Simulation summary

Mo4Al3Ge5 (molybdenum aluminum germanide) (space group P1) by revTPSS → net magnetization 0.0 Bohr magnetons per atom
CoAl5Te3O18 (space group P321) by r²SCAN → volume 10 Å³/atom
Ti6PtPb intermetallic (space group Pm-3) by r²SCAN → density 8.42 g/cm³, E_compound − E_competing phases 19 meV per atom, cohesive energy per atom 4.97 eV per atom, N(EF) 1.01 per eV per atom
ScTeSe (space group P-1) by HSE → computed Eg^dir 0.75 eV
In4S3 (indium sulfide) (space group P42/m) by r²SCAN → shear modulus μ 12 GPa, tensile modulus 30 GPa
olivine-type Ca2GeO4, (011) facet by r²SCAN → γ_surf 1.2 J/m2
MgHf3N4 (magnesium hafnium nitride) (space group Pm-3m) by a learned potential, on a structure that the potential relaxed and DFT didn't → volume of the MLFF-optimized structure without DFT optimization 11.25 Å³/atom, MLFF formation energy E_form of the MLFF-optimised structure without DFT re-optimisation -1.799 eV per atom, ML-potential decomposition energy (negative if stable, structure relaxed by the potential and not by DFT) -21 meV per atom
Li2MgGe3 (lithium magnesium germanide) (space group Cmcm), wavelength: 633, thickness: 10 by r²SCAN → minimum plasma energy over polarizations 3.62 eV, median-to-maximum ratio of the plasma frequencies along the three principal axes 0.95, reflectance at 633 nm 30 %, −Re(ε)/Im(ε) at a wavelength of 633 nm 0.00, CIE L* 65, red–green coordinate a* -3
MgTe2 (space group Pnnm) by r²SCAN+rVV10 → volume 30 Å³/atom; vs measured: MgTe2 (Pa-3): volume 28.89 Å³/atom (diffraction)
wurtzite MgS, temperature: 300 by r²SCAN → highest principal lattice thermal conductivity (LTC) at 300 K from an r2SCAN phonon BTE calculation 42.26 W/(m·K), lattice contribution to the thermal conductivity at 300 K (directional average, single isotope per element, r2SCAN + BTE) 43.09 W/(m·K), four-phonon scattering fraction for heat-carrying modes at 300 K from the Boltzmann transport equation with r2SCAN 13.6 %, phonon mean free path at 50% cumulative lattice thermal conductivity at 300 K (BTE, r2SCAN) 69.5 nm, lattice thermal conductivity along the a axis at 300 K from the Boltzmann transport equation with r2SCAN 39.87 W/(m·K), lattice thermal cond. κ_latt ∥ b (T = 300 K, r2SCAN, Boltzmann eq.) 39.87 W/(m·K)
PbLuMn2Te8 (lead lutetium manganese telluride) (space group Amm2) by r²SCAN+rVV10 → density 6.66 g/cm³, E_compound − E_competing phases 80 meV per atom, cohesive energy per atom 3.42 eV per atom, N(EF) 0.24 per eV per atom
CuBTe2 (space group I-42d), carriers: holes by a thermal average over PBEsol's bands (fitted to HSE06's, with spin-orbit coupling) → valence-band conductivity effective mass based on HSE06 bands 0.336 m_0
TaNiB2 (tantalum nickel boride) (space group Pnma) by r²SCAN → volume 9 Å³/atom; vs measured: volume 9.58 Å³/atom (diffraction)
CuCo2Te4 (copper cobalt telluride) (space group Fd-3m) by r²SCAN → net magnetization 0.0 Bohr magnetons per atom
CsLuW2O8 (cesium lutetium tungsten oxide) (space group P-3m1) by r²SCAN → heat of formation -2.7 eV per atom
KSr2Ta3O9 (potassium strontium tantalum oxide) (space group P63/mmc) by r²SCAN → density 7.43 g/cm³, E_compound − E_competing phases 94 meV per atom, cohesive energy per atom 6.59 eV per atom
SrTa2O6 (space group P-31m) by r²SCANh → total (electronic + ionic) dielectric constant 16; vs measured: SrTa2O6 (phase not stated): static permittivity 110
Ta3N (tantalum nitride) (space group R-3c) by Meep, on r²SCAN → ER of the wire-grid polarizer (WGP) at 248 nm 30.9 dB, transmittance of the wire-grid polariser at a wavelength of 248 nm 47 %
cubic Mn3Ga (space group Fm-3m) by OFR2 → computed bandgap 0.0 eV; vs measured: Mn3Ga (tetragonal DO22, I4/mmm): band gap 0 eV (a metal, no gap)
O-form P2O5, bands: hse06, direction: fastest, kelvin: 600, field: 100, length: 50 by ensemble Monte Carlo (on r²SCAN's valleys corrected by HSE06) → peak electron drift velocity at 600 K 1.55 10⁷ cm/s, field required for 90% of maximum electron velocity at 600 K 1100 kV/cm, electron peak-velocity field at 600 K 1700 kV/cm, relative decrease in electron velocity between the peak-velocity field and twice that field at 600 K 21 %, v_drift (electrons, F = 100 kV/cm, T = 600 K) 0.23 10⁷ cm/s, mean electron energy ⟨E⟩ (F = 100 kV/cm, T = 600 K) 0.083 eV
KGaS2 (potassium gallium sulfide) (space group C2/c) by r²SCAN+rVV10 → heat of formation -1.2 eV per atom
NaLi2PO4 (space group Pmn21) by r²SCAN → density 2.62 g/cm³, E_compound − E_competing phases -8 meV per atom, cohesive energy per atom 4.90 eV per atom; vs measured: NaLi2PO4 (nalipoite, Pnma): density 2.58 g/cm³ (single crystal)
Hf3As4 (hafnium arsenide) (space group I-43d), (111) facet by r²SCAN (remark: perhaps lowered by a distortion) → γ_surf 0.9 J/m2
BeGa2GeN4 (space group Pmn21) by r²SCAN → density 5.60 g/cm³, E_compound − E_competing phases 19 meV per atom, cohesive energy per atom 4.75 eV per atom